Simulation summary

O12 Si4 Tl2 U1 (space group C2/c, monoclinic)
functional: r²SCAN
mean atomic volume: 16.0 Å^3/atom

Ba6 Bi1 I5 (space group C2/m, monoclinic)
functional: r²SCAN+rVV10
mean atomic volume: 42.5 Å^3/atom

Br8 In1 Pb2 Sc1 (space group P2/m, monoclinic)
functional: r²SCAN+rVV10
mean atomic volume: 34.4 Å^3/atom

Lu1 Sn2 Zn1 (space group P4/nmm, tetragonal)
functional: r²SCAN
mean atomic volume: 22.3 Å^3/atom

ordered LiTa₀.₅Nb₀.₅RuSi (space group P4̄m2, tetragonal)
functional: r²SCAN
mean atomic volume: 13.6 Å^3/atom

Ge4 La2 Pt1 Rh3 (space group P4̄m2, tetragonal)
functional: r²SCAN
mean atomic volume: 18.8 Å^3/atom

As1 Bi6 O12 (space group R3̄, rhombohedral)
functional: r²SCAN
mean atomic volume: 14.7 Å^3/atom

Zr2TiPd3 (space group Cmmm)
functional: r²SCAN
mean atomic volume: 17.7 Å^3/atom

Ag1 As1 O4 Sr1 (space group Imma, orthorhombic)
functional: r²SCAN
mean atomic volume: 14.7 Å^3/atom

Ca8 Sr2 Zn1 (space group C2/m, monoclinic)
functional: r²SCAN
mean atomic volume: 42.2 Å^3/atom

Ag1 Cl6 Cs2 V1 (space group C2/m, monoclinic)
functional: r²SCAN+U+rVV10
mean atomic volume: 27.9 Å^3/atom

fluorite calcium fluoride
functional: r²SCAN
mean atomic volume: 13.4 Å^3/atom
lab value: volume 13.59 Å³/atom (298 K, diffraction)